Calculated properties

| Crystal | Space group | System | Theory | Calculated direct gap Eg,dir [eV] | experiment |
|---|---|---|---|---|---|
| AlB5N6 | No. 189 | +1.5% uniaxial strain along [1-100] | PBEsol+D3(BJ) | 3.727 | - |
| 3C-AlN | - | -2% uniaxial strain along [001] | PBE0+D4 | 6.047 | AlN (F-43m): smallest direct gap = 5.93 eV (film, spectroscopic ellipsometry) |
| ordered Sc0.5Ga0.5N | No. 156 | - | GW (G0W0@PBE) | 3.023 | - |
| BaSrTi2O6 | No. 99 | -1.5% biaxial strain in the (001) plane | optB88-vdW | 2.465 | BaSrTi2O6 (alloy, Pm-3m): smallest direct gap = 3.96 eV (film, optical transmittance) |
| GeHf3O8 | No. 10 | - | HSE06 | 4.212 | - |
| Ga8TeSe7 | P3m1 | +1.5% uniaxial strain along [11-20], other dimensions held | HSE06@PBE | 1.099 | - |
| ordered Ga0.5Al1.5O3 | No. 8 | -0.8% uniaxial strain along [001] | HSE06@PBE | 5.958 | Ga0.5Al1.5O3 (alloy, R-3c): band gap = 7.88 eV (film, XPS energy-loss onset) |
| βII-Li3VO4 | - | -1.6% uniaxial strain along [010] | r²SCANh | 5.292 | unstrained Li3VO4 (Pmn21): optical gap = 3.87 eV (single crystal, UV-visible transmission edge) |